Within PBE, Co2Mn6CN (space group #123) is found to have a net spin moment of 1.9 μB/atom.
Within MACE-MPA-0 (machine-learned potential), AuSbSn2O6 (space group #25) is found to have a formation enthalpy of -1.2 eV per atom.
Within PBE, a 2D sheet of BiSb3S6 (remark: doubtful: the cells may differ in a second way, such as a distortion that only some of them made, so their differences needn't come from the stated change) is found to have a VBM depth below vacuum of 5.4 eV.
Within MACE-MPA-0+D3(BJ) (machine-learned potential), Sn5MgO6 (space group #8) (remark: without LO-TO splitting) is found to have an ω_max(Γ) of 526 cm^-1.
Within PBE+D3, InGaAsSb (space group R3m) is found to have a density of states within about 0.2 eV of the Fermi energy of 0.112 states/eV per atom.
Within PBEsol, HfTiO4 (hafnium titanate) (space group #119) (under uniaxial strain of -1% in the [001] direction) (remark: without LO-TO splitting) is found to have an ω_max(Γ) of 679 cm^-1.
Within PBEsol, FeO2 (space group Fd-3m) is found to have a density of states within about 0.4 eV of the Fermi energy of 0.717 states/eV per atom, a spin polarization P close to the Fermi level of -99.37 % and a max. atomic spin moment m_s of 1.810 μ_B.
Within PBE+D3(BJ), ZnMgBr4 (space group #10) is found to have a CBM effective mass of 0.35 m_e.
Within LDA, ZnCu2SnO4 (space group P4mm) is found to have a computed bandgap of 0.0 eV.
Within LAK, VNb4TaN6 (space group #174) (under uniaxial strain of +2% in the [1-100] direction) is found to have a density of states within about 0.4 eV of the Fermi energy of 0.178 states/eV per atom.
Fe2NiSi (space group F-43m) (at 10 GPa) was studied in MS2, where its net spin moment equals 1.2 μB/atom. When Fe2NiSi (inverse Heusler, Hg2CuTi type, F-43m) at ambient pressure is measured, the saturation moment per atom is 1.025 μB (SQUID magnetometry).
AlGaCu2O4 (space group #164) was studied in HSE06, where its computed bandgap equals 2.7 eV. Experimentally, CuAl0.5Ga0.5O2 (alloy, R-3m) has a band gap of 2.84 eV (optical absorption).
fluorite-type SrCl2 (space group Fm-3m) was studied in PBE (remark: without LO-TO splitting), where its ω_max(Γ) equals 172 cm^-1.
Ta2PAsS6 (space group Cm) was studied in PBE+D3(BJ), where its density of states within about 0.2 eV of the Fermi energy equals 0.510 states/eV per atom.
Ag2Li (space group #189) was studied in MACE-MPA-0 (machine-learned potential), where its formation enthalpy equals -0.2 eV per atom.
alpha-quartz GeO2 (space group P3221) was studied in rigid-ion Morse (force field), where its total-energy difference E − E_P6222 equals -0.40 meV per atom.
Ga4CdZnO8 (space group #216) was studied in r2SCAN (remark: doubtful), where its harmonic average of the effective mass of holes over crystal directions equals 2.022 m_e.
Within PBEsol, Pb2TiSnO6 (space group P4mm) (-1% biaxial strain in the (001) plane) is found to have an E_strain of 1.436 meV per atom and a mean in-plane normal stress in the tension-positive convention of -1.523 GPa.
Within SevenNet-l3i5 (machine-learned potential), Ca2KRbF6 (space group #225) is found to have a polycrystalline longitudinal elastic wave velocity v_l of 5.291 km/s, a polycrystalline transverse sound velocity of 3.019 km/s and a θ_D from the mean sound velocity of 379.5 K.
Cu4Ag2Ni (space group #107) (-1.5% equibiaxial strain in (001)) was studied in PET-OMat-S (machine-learned potential), where its E_strain equals 0.426 meV per atom and its mean in-plane normal stress in the tension-positive convention equals -0.356 GPa.
Within HSE06@PBE, Cs4As3Cl3 (space group Cm) (+2% biaxial strain in the (001) plane) is found to have a computed minimum direct band gap of 1.023 eV.
beta-PbO2 (space group P42/mnm) (-2% uniaxial strain along [001]) was studied in SevenNet-l3i5 (machine-learned potential), where its volume per atom equals 15 A^3/atom. As measured, unstrained PbO2 (P42/mnm) has a volume of 13.88 Å³/atom (diffraction).
Within MACE-MPA-0 (machine-learned potential), GaB12C2 (space group R-3m) (+1.2% uniaxial strain along [0001]) is found to have a volume per atom of 8 A^3/atom.
Ni3GeS4O (space group #187) was studied in PBE, where its ρ equals 4.664 g/cc, its nearest-neighbor distance averaged over all atoms equals 2.200 Å, its lattice parameter along the a axis equals 6.790 Å, its lattice parameter c equals 3.503 Å and its ⟨d⟩ from the Ni site to its 5 NNs equals 2.373 Å.
SrCaAl2O6 (space group P4/mmm) was studied in PBE, where its lattice parameter along the a axis equals 5.370 Å, its lattice parameter c equals 3.790 Å, its ρ equals 4.219 g/cc, its nearest-neighbor distance averaged over all atoms equals 2.052 Å, its minimum distance from Ca to its nearest neighbors equals 2.663 Å and its longest Ca bond length in the first coordination shell equals 2.685 Å.
Within PBEsol, Sr2SeSO6 (space group #6) is found to have a computed bandgap of 3.7 eV.
Zn3Cd5SSe7 (space group #160) (-3.6% equibiaxial strain in (0001)) was studied in Stillinger-Weber (force field), where its volume per atom equals 24 A^3/atom.
VFeSr2O6 (space group #123) was studied in LDA, where its net spin moment equals 0.3 μB/atom.
BiSbSe3 (space group #12) was studied in HSE06@PBE (remark: doubtful: the step to a band edge, which was taken from another method's bands, may not hold here), where its computed minimum direct band gap equals 0.511 eV.
Within PBE, a 2D sheet of ZrHfSe2Te2 (uniaxially strained by +6% along a shortest lattice vector, transverse dimensions unchanged) is found to have an E_strain of 22.21 meV per atom and an in-plane uniaxial stress (+ tensile, − compressive) of 2.737 N/m.
Cu2Th (space group #191) was studied in MACE-MPA-0 (machine-learned potential), where its formation enthalpy equals -0.2 eV per atom.
WNbSSe3 (space group #156) was studied in PBE+D3(BJ), where its volume per atom equals 20 A^3/atom.